DFT results

HSEsol gives Sc₂Rh₄ZnSn in R3̄m, rhombohedral a mean density of states in a window of roughly ±0.2 eV centred on EF of 0.113 states/eV per atom. MS2 gives beta-MoGe2 in I4/mmm (-1.2% biaxial strain in the (100) plane) a mean density of states in a window of roughly ±0.2 eV centred on EF of 0.147 states/eV per atom. DFT-r2SCAN gives Pd₃Se₄ in C2/m, monoclinic (-1% uniaxial strain parallel to [100]) a mean density of states in a window of roughly ±0.2 eV centred on EF of 0.448 states/eV per atom. DFT-r2SCAN predicts that Y₂Pt₄ZnGa₃ in P4̄m2, tetragonal (under uniaxial strain of -3.6% in the [110] direction, other dimensions fixed) has a mean density of states in a window of roughly ±0.2 eV centred on EF of 0.394 states/eV per atom, an E_strain of 17.35 meV/atom and a σ_uniaxial (tensile > 0) of -8.887 GPa. DFT-PBEsol gives CsCoO₂ in Fd3̄m, cubic a mean density of states in a window of roughly ±0.2 eV centred on EF of 0.553 states/eV per atom, a spin polarization near the Fermi level of -62.09 % and a largest single-site spin moment (m_max) of 1.250 Bohr magnetons. Experimentally, CsCoO2 (Cmce) has an ordered moment of 2.628 μB (for Co, 300 K, neutron powder diffraction). DFT-PBEsol predicts that PbCd₂SnS₄ in Pmmm, orthorhombic has a mean density of states in a window of roughly ±0.2 eV centred on EF of 0.168 states/eV per atom. rMGGAC gives Ir₃AgCu₂Al₂ in Pmmm, orthorhombic a mean density of states in a window of roughly ±0.2 eV centred on EF of 0.420 states/eV per atom. DFT-PBEsol gives Sr₂Mn₂CP₂ in C2/m, monoclinic a mean density of states in a window of roughly ±0.2 eV centred on EF of 0.638 states/eV per atom. DFT (LDA) gives V₅CoPb₂ in P4̄m2, tetragonal (remark: doubtful: the average over energy may be far from the value at the Fermi level itself, and can even change the other way) a mean density of states in a window of roughly ±0.2 eV centred on EF of 0.965 states/eV per atom. DFT-HSE06 gives Ti₃SSe₂Te₃ in P3m1, trigonal a mean density of states in a window of roughly ±0.2 eV centred on EF of 0.225 states/eV per atom. optB88-vdW gives Mo₃PtB₄ in Pmmm, orthorhombic (+1.5% uniaxial strain parallel to [100]) a mean density of states in a window of roughly ±0.2 eV centred on EF of 0.492 states/eV per atom. vdW-DF2 gives Ni₃Cu₇ in C2/m, monoclinic (+3% (010) biaxial strain) a mean density of states in a window of roughly ±0.2 eV centred on EF of 0.586 states/eV per atom. DFT (LDA) gives NiAu in R3̄m, rhombohedral a mean density of states in a window of roughly ±0.2 eV centred on EF of 1.339 states/eV per atom, a mean carrier speed at the Fermi energy of 2.805 10⁵ m/s, a spin polarization near the Fermi level of -59.86 % and a largest single-site spin moment (m_max) of 0.373 Bohr magnetons. SOGGA predicts that Ti6ZnSn in P4/mmm (-1.5% biaxial strain in the (001) plane) (remark: doubtful: the average over energy may be far from the value at the Fermi level itself, and can even change the other way) has a mean density of states in a window of roughly ±0.2 eV centred on EF of 1.048 states/eV per atom. DFT-r2SCAN gives UNCl in P4/nmm, tetragonal (remark: doubtful) a mean density of states in a window of roughly ±0.2 eV centred on EF of 0.519 states/eV per atom and a spin polarization near the Fermi level of 100 %. DFT-r2SCAN gives Hf₃Ta₃GeSi₂ in P6̄2m, hexagonal a mean density of states in a window of roughly ±0.2 eV centred on EF of 0.851 states/eV per atom. DFT-PBEsol predicts that TaAg2 in P6422 has a mean density of states in a window of roughly ±0.2 eV centred on EF of 0.637 states/eV per atom. DFT-r2SCAN predicts that Pt2Pd3Cu in P4/mmm (+0.8% uniaxial strain along [100]) has a mean density of states in a window of roughly ±0.2 eV centred on EF of 1.423 states/eV per atom, an E_strain of 0.444 meV/atom and a σ_uniaxial (tensile > 0) of 1.279 GPa. PBEsol+SOC gives TiCo in Pm-3m (+2% biaxial strain in the (110) plane) a mean density of states in a window of roughly ±0.2 eV centred on EF of 1.171 states/eV per atom, a largest single-site spin moment (m_max) of 0.710 Bohr magnetons and a magnitude of the largest atomic orbital magnetic moment of 0.027 Bohr magnetons. DFT-r2SCAN predicts that WCo₅ in P6̄2m, hexagonal has a mean density of states in a window of roughly ±0.2 eV centred on EF of 0.943 states/eV per atom, a spin polarization near the Fermi level of -36.13 % and a largest single-site spin moment (m_max) of 1.367 Bohr magnetons. LAK gives HfIr₅Sn₄ in P4/mmm, tetragonal (remark: doubtful) a mean density of states in a window of roughly ±0.2 eV centred on EF of 0.532 states/eV per atom. AM05 predicts that Ti₂MoCo in Fm3̄m, cubic has a mean density of states in a window of roughly ±0.2 eV centred on EF of 1.002 states/eV per atom and a mean carrier speed at the Fermi energy of 3.048 10⁵ m/s. DFT-r2SCAN predicts that ScTiPd₆ in P4/mmm, tetragonal ((001)-plane biaxial strain: +2%, cell clamped out of plane) (remark: doubtful) has a mean density of states in a window of roughly ±0.2 eV centred on EF of 0.469 states/eV per atom. r²SCAN+SOC predicts that Fe₂AlSi in P4/mmm, tetragonal has a mean density of states in a window of roughly ±0.2 eV centred on EF of 0.837 states/eV per atom.